Within MACE-MPA-0 (machine-learned potential), BaSnHf₂O₆ (P4/mmm, No. 123) (remark: without LO-TO splitting) is found to have a highest optical phonon frequency at Γ of 742 cm-1.

Within DFT (LDA), RuCuAl2 (Cmmm) (remark: without LO-TO splitting) is found to have a highest optical phonon frequency at Γ of 414 cm-1.

Within DFT-PBEsol, cubic perovskite magnesium metastannate (remark: without LO-TO splitting) is found to have a highest optical phonon frequency at Γ of 783 cm-1.

wurtzite Si₀.₅Ge₀.₅ (under uniaxial strain of +1.2% in the [112̄0] direction) was studied in PET-OMAD-S (machine-learned potential) (remark: without LO-TO splitting), where its highest optical phonon frequency at Γ equals 397 cm-1. In experiments on Si0.5Ge0.5 (diamond-type random alloy, Fd-3m), the highest zone-centre phonon is 490 cm⁻¹ (film, 300 K, Raman scattering).

Within MACE-MPA-0+D3(BJ) (machine-learned potential), MgGeN2 (R-3m) (-2% biaxial strain in the (0001) plane) (remark: without LO-TO splitting) is found to have a highest optical phonon frequency at Γ of 677 cm-1.

Within rigid-ion Morse (force field), Zr₂TiSiO₈ (Cmmm, No. 65) (remark: without LO-TO splitting) is found to have a highest optical phonon frequency at Γ of 946 cm-1.

Within DFT-PBEsol, CuAlTe2 (I-42d) (+1.2% uniaxial strain along [110]) (remark: without LO-TO splitting) is found to have a highest optical phonon frequency at Γ of 320 cm-1.

MgZnSSe (P3m1, No. 156) was studied in DFT-PBEsol (remark: without LO-TO splitting), where its highest optical phonon frequency at Γ equals 378 cm-1.

Within SevenNet-0 (machine-learned potential), Ag₂TaNbO₆ (R3̄, No. 148) (remark: without LO-TO splitting) is found to have a highest optical phonon frequency at Γ of 892 cm-1.

Within SevenNet-l3i5 (machine-learned potential), ScNaZr₂O₆ (I4̄2m, No. 121) (remark: without LO-TO splitting) is found to have a highest optical phonon frequency at Γ of 803 cm-1.

Cr₃PO₇ (R3m, No. 160) was studied in DFT-PBEsol (remark: without LO-TO splitting), where its highest optical phonon frequency at Γ equals 1075 cm-1.

SrInGa (Pnma, No. 62) was studied in MACE-MPA-0 (machine-learned potential) (remark: without LO-TO splitting), where its highest optical phonon frequency at Γ equals 159 cm-1.

Within SevenNet-l3i5 (machine-learned potential), cubic LaAlO3 (Pm-3m) (-1.5% uniaxial strain along [111]) (remark: without LO-TO splitting) is found to have a highest optical phonon frequency at Γ of 645 cm-1.

Within PET-OMat-S+D3(BJ) (machine-learned potential), BeZn₂S₂Se (P3m1, No. 156) (remark: without LO-TO splitting) is found to have a highest optical phonon frequency at Γ of 545 cm-1.

Within DFT-PBEsol, ordered Zr₀.₅Ti₀.₅O₂ (Cmmm, No. 65) ((100) in-plane biaxial strain of -1.6%) (remark: without LO-TO splitting) is found to have a highest optical phonon frequency at Γ of 814 cm-1. As measured, unstrained Zr0.5Ti0.5O2 (zirconium titanate, Zr/Ti disordered, Pbcn) has a highest zone-centre phonon of 790 cm⁻¹ (powder, Raman spectroscopy).

1T-HfS2 (P-3m1) (-3% biaxial strain in the (0001) plane) was studied in PBE+D3(BJ) (remark: without LO-TO splitting), where its highest optical phonon frequency at Γ equals 350 cm-1. Experimentally, unstrained HfS2 (1T, P-3m1) has a highest zone-centre phonon of 337.4 cm⁻¹ (single crystal, 300 K, Raman scattering).

cubic SrWO₃ (lattice parameters set to BaWO₃ values) was studied in DFT-PBEsol (remark: without LO-TO splitting), where its highest optical phonon frequency at Γ equals 613 cm-1.

HfSiC₂ (P6₃mc, No. 186) was studied in DFT-PBEsol (remark: without LO-TO splitting), where its highest optical phonon frequency at Γ equals 814 cm-1.

Within SevenNet-l3i5 (machine-learned potential), Sr2TaSnO6 (C2/m) (remark: without LO-TO splitting) is found to have a highest optical phonon frequency at Γ of 705 cm-1.

Within DFT-PBE, aluminum nitride (AlN) (F4̄3m, No. 216) (under uniaxial strain of +2% in the [001] direction) (remark: without LO-TO splitting) is found to have a highest optical phonon frequency at Γ of 638 cm-1. When AlN (F-43m) is measured, the highest zone-centre phonon is 646 cm⁻¹ (film, infrared spectroscopic ellipsometry).

3C-silicon carbide was studied in PET-OMAD-S (machine-learned potential) (remark: without LO-TO splitting), where its highest optical phonon frequency at Γ equals 782 cm-1. As measured, it has a highest zone-centre phonon of 797.5 cm⁻¹ (3C (zinc blende), 292 K, FTIR reflectance).

Within MACE-MPA-0+D3(BJ) (machine-learned potential), GeZr₂O₆ (C2, No. 5) (remark: without LO-TO splitting) is found to have a highest optical phonon frequency at Γ of 832 cm-1.

Within SevenNet-l3i5 (machine-learned potential), Ba₂CuTe₃ (P6̄, No. 174) (remark: without LO-TO splitting) is found to have a highest optical phonon frequency at Γ of 199 cm-1.

Within DFT-PBEsol, Nb₂CN (P3̄m1, No. 164) (remark: without LO-TO splitting) is found to have a highest optical phonon frequency at Γ of 729 cm-1.